DFT results

Calculations on AuAg3Se2 [I4_132] with r²SCAN+rVV10 yield a lowest zone-center optical phonon frequency of 30 cm-1 and an ω_max(Γ) with LO–TO splitting of 213 cm-1.

Calculations on Na2Ti3O7 (sodium trititanate) [P2_1/m] with r²SCAN yield a formation energy from the elements of -3.02 eV atom⁻¹. Measurements on Na2Ti3O7 (P21/m) find a formation enthalpy of -3489.5 kJ/mol (298 K).

With r²SCAN, we obtain for ZnPt2Mg [I4/mmm] a calculated energy gap of 0.00 eV.

With r²SCAN+rVV10, we obtain for SnCdTl2Te4 [I-42m] an electron effective mass for density of states calculations of 0.51 m₀, a minimum directional electron effective mass of 0.18 m₀, a largest principal value of the conduction-band effective mass tensor of 0.24 m₀, an energy of the next band above the CBM at the same k-point, relative to the CBM of 1.81 eV, a m*_DOS,h of 0.49 m₀ and a hole effective mass in the lightest direction of 0.31 m₀.

With r²SCAN+rVV10, we obtain for BaTlI3 [Pnma] a formation energy from the elements of -1.53 eV atom⁻¹.

Calculations on SiP [F-43m] with r²SCAN yield a maximum zone-center phonon frequency without the nonanalytic correction of 400 cm-1, a wavenumber of the softest optical phonon of 400 cm-1 and an rms vibrational wavenumber of 283 cm-1. When SiP (Cmc21) is measured, the highest zone-centre phonon is 554 cm⁻¹ (polarised Raman).

With r²SCAN+rVV10, we obtain for La2Cu2I [P-6m2] a magnetic moment of 0.00 μ_B/atom.

With r²SCAN+rVV10, we obtain for Ga2PtTe4 [I4/m] a V/N of 29.0 Å³/atom.

With r²SCAN, we obtain for Ba2RhGe [Amm2] a calculated energy gap of 0.00 eV.

Calculations on AgGeBr3 [R3c] with r²SCAN+rVV10 yield a formation energy from the elements of -0.49 eV atom⁻¹.

With r²SCAN+rVV10, we obtain for Y4C4I3 [C2/m] a formation energy from the elements of -0.95 eV atom⁻¹.

Calculations on Sc2Cu2Sr3O5S2 [I4/mmm] with r²SCAN (remark: without LO-TO splitting) yield a highest Γ-point phonon frequency of 745 cm-1.